{"compound": "ZrTi6N7", "space_group": "C2/m", "method": "GGA-PBEsol", "minimum first-shell distance around Zr [Å]": 2.201, "maximum first-shell bond length around zirconium [Å]": 2.204}
{"compound": "HfZrTiSe6", "space_group": "P3m1", "method": "MACE-MPA-0 (machine-learned potential)", "isotropic shear modulus μ (Hill approximation) [GPa]": 39.56, "E_Hill [GPa]": 102.7, "elastic stiffness coefficient c11 [GPa]": 213.0, "elastic stiffness coefficient c12 [GPa]": 54.35, "elastic stiffness coefficient c13 [GPa]": 34.28, "elastic stiffness coefficient c33 [GPa]": 124.5}
{"compound": "cubic Ti3Sb", "measured": "volume 17.76 Å³/atom (diffraction)", "method": "GGA-PBE", "average volume per atom [Å^3/atom]": 18}
{"compound": "MgCdSe2", "space_group": "P3m1", "method": "PET-OMat-S (machine-learned potential)", "E_form [eV atom⁻¹]": -0.9}
{"compound": "FeSe", "space_group": "P6_3mc", "method": "LDA", "electronic DOS in a window of about ±0.2 eV centered on the Fermi energy [states/eV per atom]": 0.858, "⟨vF⟩ [10⁵ m/s]": 2.602, "spin polarization near EF [%]": -19.99, "largest atomic spin magnetic moment [Bohr magnetons]": 1.207}
{"compound": "TiTa5Al2C4", "space_group": "P3m1", "method": "PET-MAD-S 1.6 (machine-learned potential)", "bulk modulus B0 [GPa]": 166}
{"compound": "δ-WN", "space_group": "P-6m2", "system": "-0.8% uniaxial strain along [1-100]", "measured": "unstrained WN (P-6m2): volume 10.23 Å³/atom (diffraction)", "method": "LDA", "average volume per atom [Å^3/atom]": 10}
{"compound": "ZnSiN2", "space_group": "P3m1", "system": "+2.4% biaxial strain in the (0001) plane, other dimensions held", "method": "B3LYP", "computed band gap [eV]": 2.1}
{"compound": "NbWAl6", "space_group": "P4/mmm", "system": "at 4 GPa", "method": "PET-OMat-S (machine-learned potential)", "softest optical mode frequency at q = 0 (negative if unstable) [1/cm]": 121.4}
{"compound": "CdZn3S2Te2", "space_group": "Cmm2", "system": "Cmm2 order", "method": "Stillinger-Weber (force field)", "average volume per atom [Å^3/atom]": 25}
{"compound": "NASICON-type CaTi4P6O24", "system": "+1.5% uniaxial strain along [0001]", "method": "GGA-PBEsol", "average volume per atom [Å^3/atom]": 13}
{"compound": "monoclinic HfO2", "system": "-1.5% biaxial strain in the (100) plane, other dimensions held", "method": "optB86b-vdW", "electron band mass [m₀]": 1.41}
{"compound": "VTa2MoSi8", "space_group": "P4/mmm", "method": "PET-OMat-S (machine-learned potential)", "remark": "without LO-TO splitting", "highest Γ-point phonon frequency [1/cm]": 395}
{"compound": "LaY3O6", "space_group": "Cm", "system": "+1.6% uniaxial strain along [001]", "method": "LDA", "remark": "doubtful", "hole conductivity effective mass (directional harmonic mean) [m₀]": 1.028}
{"compound": "SnSi5Ge6", "space_group": "Pm", "method": "GFN1-xTB (tight binding)", "hole conductivity effective mass (directional harmonic mean) [m₀]": 0.162, "isotropic shear modulus μ (Hill approximation) [GPa]": 35.33, "E_Hill [GPa]": 91.45, "νH": 0.294, "HV (empirical estimate) [GPa]": 5.334}
{"compound": "BaCdC2O6", "space_group": "R-3m", "method": "GGA-PBEsol", "ρ_calc [g cm⁻³]": 4.535, "avg. NN distance rNN [Å]": 1.555, "lattice constant a [Å]": 5.134, "lattice parameter c [Å]": 17.79, "average nearest-neighbor distance at the 6-coordinate Cd site [Å]": 2.255}